Task: estimate the r2SCAN result for Ag₃Sn (#194).
Answer: formation enthalpy 0.0 eV atom⁻¹
Measurements on Ag3Sn (Pmmn) find a formation enthalpy of -18.8 kJ/mol, or -0.0486 eV per atom (extrapolated from measurements at 327 to 427 K, at 298 K, by electromotive force measurements).

Task: estimate the optB88-vdW result for AgIr₂Rh₃ (#156).
Answer: formation enthalpy 0.1 eV atom⁻¹

Task: estimate the HSE06 result for GdInSe₂ (#166).
Answer: formation enthalpy -1.4 eV atom⁻¹

Q: What does PBEsol give for CCdMnSc₂ (#123)?
A: The formation enthalpy is -0.4 eV atom⁻¹.